[DFT (LDA)] Mn4TaSc (F-43m): average volume per atom = 13 A^3/atom
[DFT (r2SCAN)] Mn3Si (Pm-3m): average volume per atom = 12 A^3/atom [experiment: Mn3Si (Fm-3m): volume = 11.67 Å³/atom (diffraction)]
[HSEsol] CuLiTe (F-43m): total magnetic moment per atom = 0.0 μB per atom
[PBEsol+DMFT at 600 K with U = 4 eV and a fixed double counting] Pd5NiTe (P4/mmm), u: 4.0, double counting: fixed, bands: pbesol, kelvin: 600: smaller of the magnetic-ion shares of the valence and conduction band edge states in DMFT, taken as 0 when no gap exists or a wide band sets it = 0.00 %
[r2SCAN+rVV10] RuBiO4 (C2): bulk modulus B = 89 GPa
[DFT (r2SCAN)] Zr2Nb6Fe11 (P-6m2), (20-21) surface: γ_surf = 2.5 J/m^2
[r2SCAN+rVV10] BiMnRhSe4 (C2/m): total magnetic moment per atom = 0.0 μB per atom
[DFT (r2SCAN)] Hf2Si (Fddd), (010) surface plane: γ_surf = 2.3 J/m^2
[DFT (r2SCAN)] CoSi (Pnma): total magnetic moment per atom = 0.0 μB per atom
[hybrid DFT (HSE06)] RuGaO4 (P-421m): theoretical smallest direct gap = 1.65 eV, volumetric mass density = 6.34 g/cm³, energy relative to the most stable decomposition products = 62 meV atom⁻¹
[DFT (PBEsol)] Co20Al3B6 (Fm-3m): formation enthalpy = -0.3 eV/atom
[DFT (r2SCAN)] ZrW (R-3m): formation enthalpy = 0.0 eV/atom
[DFT (r2SCAN)] IrGd2O5 (C2/m): average volume per atom = 14 A^3/atom
[DFT (r2SCAN)] MoNa3N3 (Pc), (100) surface plane (remark: may be polar): γ_surf = 0.7 J/m^2
[r2SCAN+U] MoGaZn2O5 (P3m1): average volume per atom = 12 A^3/atom
[DFT (r2SCAN)] Nb2La3Ge2 (P4/mmm): formation enthalpy = -0.5 eV/atom